orthorhombic Pd3Ba2O5 (Cmmm) / MACE-MPA-0 (machine-learned potential) / volume 16.8 Å³ per atom
Au2In4Sb (I4mm) / r2SCAN / volume 23.4 Å³ per atom
triclinic C10H10Cl2HgN6O2 (P-1), at 1.5 GPa / HSE06+D3(BJ) / volume 10.2 Å³ per atom [lab value: C10H10Cl2HgN6O2 (P-1) at ambient pressure: volume 11.54 Å³/atom (298 K, diffraction)]
A15 SnMo3 (Pm-3n) / r2SCAN / volume 16.6 Å³ per atom
monoclinic Zr2HfS3Te3 (Cm), +2.4% biaxial strain in the (001) plane / rev-vdW-DF2 / volume 27.3 Å³ per atom
L12 Pd3V, +4.5% uniaxial strain along [001] / TPSS / volume 14.7 Å³ per atom [lab value: unstrained Pd3V (I4/mmm): volume 14.34 Å³/atom (diffraction)]
Hf2Ga3 (Cmcm), +0.75% uniaxial strain along [010] / PBEsol / volume 17.5 Å³ per atom [lab value: unstrained Hf2Ga3 (Fdd2): volume 17.53 Å³/atom (diffraction)]
SrSnSe2 (Cm) / vdW-DF / volume 31.8 Å³ per atom